Simulation summary

Task: estimate the DFT-PBEsol result for Hf5TaC6 [C2/m, No. 12].
Answer: density of states within about 0.4 eV of the Fermi energy 0.176 states/eV per atom, G_VRH 205.8 GPa, Hill-averaged Young's modulus 490.6 GPa, ν (Hill average) 0.192, longitudinal wave speed c_L in a polycrystal 6.385 km/s and transverse wave speed c_T in a polycrystalline solid 3.942 km/s

Task: estimate the DFT-PBEsol result for Sc3Sn3Si2 [P-62m].
Answer: enthalpy of formation -0.54 eV per atom

Q: What does optB88-vdW give for Sn substituting for Ge in NaGeSbO5 [C2/c] (1 in 6) (remark: doubtful: it includes the strain energy of another functional's geometry)?
A: The energy of substitution is 0.96 eV.

Q: What does DFT-HSE06 give for the Ni3Si (100) surface [I4/mmm, No. 139] (slab thickness = 5.2 Å)?
A: The density of states within about 0.2 eV of the Fermi energy is 0.645 states/eV per atom.

Q: What does DFT-HSE06 give for Co at the Cd position (CoCd) in CdSnP2 chalcopyrite (on 1 of 8 sublattice sites)?
A: The theoretical largest energy gap near the Fermi level is 1.211 eV, the theoretical energy separation between the highest filled and lowest empty states is 1.211 eV, the net spin magnetisation per cell is 3 Bohr magnetons and the maximum local spin moment is 2.527 Bohr magnetons.
Measurements on undoped CdSnP2 (I-42d) find a band gap of 1.17 eV.

Task: estimate the BEEF-vdW result for O at the N position (ON) in fluorite-type UN2 (on 1 of 32 sublattice sites) (remark: doubtful: the moment doesn't fit the electron count, so bands are partly filled on this k-mesh).
Answer: theoretical largest energy gap near the Fermi level 0.723 eV and theoretical energy separation between the highest filled and lowest empty states 0.000 eV

Q: What does DFT-HSE06 give for Ni substituting for Co in ScHfRuCo [F-43m] (1 in 8)?
A: The DOS spin polarization near E_F is 12.87 % and the maximum local spin moment is 1.595 Bohr magnetons.

Task: estimate the MACE-MPA-0+D3(BJ) (machine-learned potential) result for the ZnTe (100) surface [Pmmn, No. 59] (slab thickness = 8.6 Å).
Answer: E_surf 0.37 J m-2
In experiments on ZnTe (F-43m), the surface energy is 0.56 J/m² ((110) face, fracture energy, fracture experiments).

Q: What does DFT-r2SCAN give for the neutral Pt vacancy (VPt) in Mo2CrPtN [P4/mmm, No. 123] (supercell of 30 atoms) (remark: doubtful)?
A: The density of states within about 0.4 eV of the Fermi energy is 0.635 states/eV per atom, the DOS spin polarization near E_F is -2.76 %, the net spin magnetisation per cell is 9.508 Bohr magnetons and the maximum local spin moment is 2.409 Bohr magnetons.

Q: What does DFT-PBEsol give for Sr4IrAu [P4/mmm, No. 123]?
A: The density of states within about 0.2 eV of the Fermi energy is 0.211 states/eV per atom, the G_VRH is 13.95 GPa, the Hill-averaged Young's modulus is 37.03 GPa, the C11 is 55.30 GPa, the C12 is 39.32 GPa and the C13 is 13.97 GPa.

Q: What does GAM give for a neutral Cu interstitial defect (Cu_i) in Ti4Pt4GeSi3 [I-42m, No. 121] (24 atoms per supercell, pure elements as reference)?
A: The formation energy is -0.34 eV.

Q: What does DFT-r2SCAN give for the neutral Ni vacancy (VNi) (site 3 of 3) in Fe2Pt3Ni3 [Pmmm, No. 47] (supercell of 32 atoms)?
A: The mean outward NN displacement Δr around the defect is -0.015 Å and the maximum displacement of a host atom from its unrelaxed position is 0.032 Å.

Q: What does optPBE-vdW give for Cu3Ga8Ge4 [C2, No. 5]?
A: The density of states within about 0.4 eV of the Fermi energy is 0.315 states/eV per atom.

Task: estimate the DFT-PBEsol result for Ba2AlSiP [P2_1/m, No. 11].
Answer: bulk modulus B 27 GPa

Task: estimate the DFT-PBEsol result for the Rh3Ni (110) surface [Pmmm, No. 47] (slab thickness = 10.8 Å).
Answer: theoretical VBM–CBM gap 0.00 eV

Task: estimate the DD-RSH-CAM result for Cd at the Zn position (CdZn) in Zn2Ti3O8 [C2/m, No. 12] (on 1 of 4 sublattice sites).
Answer: theoretical largest energy gap near the Fermi level 5.448 eV and theoretical energy separation between the highest filled and lowest empty states 5.448 eV

Q: What does DFT-r2SCAN give for Fe at the Mn position (FeMn) (next to 6 Te and 1 Ti) in Mn2TiCrTe6 [R3, No. 146] (on 1 of 8 sublattice sites)?
A: The density of states within about 0.4 eV of the Fermi energy is 0.487 states/eV per atom, the DOS spin polarization near E_F is 8.43 %, the net spin magnetisation per cell is 11.18 Bohr magnetons and the maximum local spin moment is 4.288 Bohr magnetons.

Q: What does MACE-MPA-0 (machine-learned potential) give for SrCa3Pd2Ni2As8 [Cm, No. 8]?
A: The bulk modulus B is 68 GPa.

Task: estimate the DFT-PBEsol result for neutral antisite Si on the Rh sublattice (SiRh) (12-fold site) in Ce4Rh12Si [Im-3m, No. 229] (supercell of 34 atoms).
Answer: density of states within about 0.4 eV of the Fermi energy 0.859 states/eV per atom

Task: estimate the MACE-MPA-0 (machine-learned potential) result for TiNiCuAl [Imm2, No. 44].
Answer: G_VRH 59.52 GPa, Hill-averaged Young's modulus 157.7 GPa, C11 187.8 GPa, C12 131.4 GPa, C44 97.61 GPa and ν (Hill average) 0.325

Task: estimate the DFT-r2SCAN result for P substituting for N in Nb2WCN2 [P-6m2] (1 in 8).
Answer: unit-cell parameter a 2.982 Å, lattice parameter c 8.767 Å, average bond length at the dopant site (6 nearest neighbors) 2.351 Å and relative change in mean atomic volume 3.925 %

Q: What does DFT-r2SCAN give for Y3Al [Pm-3m]?
A: The unit-cell parameter a is 4.784 Å, the crystal density is 4.453 g/cc, the mean NN distance is 3.383 Å and the shortest interatomic distance d_min is 3.383 Å.

Task: estimate the MACE-MPA-0 (machine-learned potential) result for GaBAl6N4As4 [P1, No. 1] (remark: doubtful: it relaxed to a cell whose proportions differ from the given one's by over 8%).
Answer: G_VRH 39.96 GPa, Hill-averaged Young's modulus 106.8 GPa, max. Γ phonon freq. (computed cell) 617.9 cm^-1, E_mix (ref. GaAl3N2As2 and BAl3N2As2, both Cm) 4.840 meV atom⁻¹, ν (Hill average) 0.336 and Vickers hardness H_V from an empirical formula 6.034 GPa

Task: estimate the DFT-HSE06 result for the ordered MgSe0.5Te0.5 (11-20) surface [P3m1, No. 156] (slab thickness = 6.6 Å).
Answer: theoretical VBM–CBM gap 3.42 eV

Q: What does DFT-HSE06 give for the WN2 (11-20) surface [P6_422, No. 181] (slab thickness = 9.7 Å)?
A: The work function Φ is 5.45 eV.

Q: What does DFT-r2SCAN give for Y3Fe2B2N3 [I4/mmm, No. 139]?
A: The density of states within about 0.4 eV of the Fermi energy is 0.255 states/eV per atom, the DOS spin polarization near E_F is -3.07 % and the maximum local spin moment is 1.976 Bohr magnetons.

Q: What does DFT-r2SCAN give for Na at the Cr position (NaCr) in cubic Laves phase TaCr2 (on 1 of 16 sublattice sites)?
A: The energy of substitution is 4.60 eV.

Task: estimate the DFT-PBEsol result for the Ti2VSi2 (100) surface [P4/mbm, No. 127] (slab thickness = 12.9 Å).
Answer: E_surf 2.84 J m-2

Task: estimate the DFT-PBEsol result for B substituting for C (site 1 of 2) in GeSiC [Cm] (1 in 12).
Answer: energy of substitution -1.29 eV

Q: What does rigid-ion Morse (force field) give for Sr4SnSiO8 [F222, No. 22]?
A: The bulk modulus B is 62 GPa.

Task: estimate the DFT-PBEsol result for the hexagonal ZrO (10-10) surface [P-62m, No. 189] (slab thickness = 7.6 Å).
Answer: work function Φ 3.49 eV

Task: estimate the DFT-PBEsol result for Y3As2Bi [P-3m1, No. 164] (remark: without LO-TO splitting).
Answer: highest phonon wavenumber at q = 0 (without LO–TO splitting) 200 cm^-1